Simulation summary

[r²SCAN+rVV10] CaAl2S4 (calcium thioaluminate) [P-3m1]: shear modulus = 23 GPa, Young's modulus = 57 GPa
[r2SCAN] Sc4PSe3 [Cmmm]: formation energy = -1.8 eV/atom
[r²SCAN+rVV10] Ba2PdCu [R3m]: bulk modulus = 20 GPa
[r²SCAN+rVV10 with independent particles and HSE06's gap, at long wavelengths] LaAlS3 [Pnma], gap: HSE06, wavelength: 589, thickness: 500: long-wave refractive index by independent particles = 2.67, long-wave birefringence by independent particles = 0.030
[r2SCAN] B33 HfPt(111) slab: surface energy = 1.7 J/m2
[r2SCAN] Co2Al5 [P63/mmc], neutral point defect Va(Co), Co-rich conditions: formation energy = 1.2 eV
[r2SCAN] Ti4MoC5 [R-3m], dilute Ir dopant: heat of solution of Ir = 1.76 eV, heat of solution of Ir at saturation = 2.15 eV, change of volume by one atom of Ir = -0.8 Å³
[G0W0@r²SCAN (with r²SCAN's spin-orbit coupling added)] Ca2GeO4 (dicalcium germanate) [Fd-3m]: computed least direct gap by G0W0 with spin-orbit coupling = 5.25 eV, computed excess of the least direct gap over the band gap by G0W0 with spin-orbit coupling = 0.01 eV
[RPBE] Co4ZnGa11(111) slab [P2/m] (remark: on the CoGa2 side of (111), nearest to Co): barrier to splitting gaseous H2 in RPBE = 0.103 eV
[r²SCAN+rVV10] Mg2Sn2As3P [C2]: hole mass in the heaviest direction = 1.28 mₑ, holes' distance to the next band at their edge = 0.11 eV, holes' least distance to the next band, among the states near their edge = 0.04 eV, distance from the holes' edge to the other spin's = 0.00 eV
[r2SCAN] NH3BH3 (amminetrihydridoboron) [Cmc21]: electronic permittivity by r2SCAN = 2.42
[HSE06] titanite-type CaAlTaO5: volume = 13 Å³/atom [measured: CaAlTaO5 (P21/c): volume 12.47 Å³/atom (170 K, diffraction)]
[r2SCAN] YScZn [Pnma]: density = 4.79 g/cm³, energy above competing phases = 4 meV/atom, cohesive energy = 3.49 eV/atom, states at Fermi level = 0.25 per eV per atom
[r2SCAN] Ti3Ta3N [Fd-3m]: elongation of the equilibrium shape = 1, flatness of the equilibrium shape = 1, mean surface energy of the equilibrium shape = 1.73 J/m², formation energy of a 5 nm particle = -0.099 eV per atom, sphericity of the equilibrium shape = 0.97
[HSE06] BaBi2O4 [C2/m]: computed least direct gap = 3.92 eV
[r2SCAN] Ta2MoOs [Fm-3m]: shear modulus = 142 GPa, Young's modulus = 364 GPa
[r²SCAN+U] LiMg24Ni7O32 [P4/mmm]: bulk modulus = 173 GPa
[r²SCAN+rVV10] SmCo4Sn6(100) slab [I-42m]: work function = 4.2 eV
[r2SCAN] PdSi15B8P8 [C2]: density = 2.93 g/cm³, energy above competing phases = 121 meV/atom, cohesive energy = 4.86 eV/atom, states at Fermi level = 0.13 per eV per atom
[r2SCAN] Sr2GeN2 [Cmce]: shear modulus = 38 GPa, Young's modulus = 96 GPa
[r2SCAN] B20 nickel monosilicide [P213], dilute Se dopant: heat of solution of Se = 2.13 eV, heat of solution of Se at saturation = 2.82 eV, change of volume by one atom of Se = 8.0 Å³
[RPBE] TlSe-type In0.5Ga0.5Se(110) slab [I4/mcm] (remark: relaxed again to a volume 14% larger than its try's): adsorption energy of CO by RPBE = -0.02 eV, adsorption energy of COOH by RPBE = 0.94 eV, adsorption energy of CO less that of COOH by RPBE = -0.96 eV
[r2SCAN] MgPtIn [F-43m]: shear modulus = 24 GPa, Young's modulus = 67 GPa
[r2SCAN] Zr3Cu4Ge2(11-20) slab [P-62m]: surface energy = 1.9 J/m2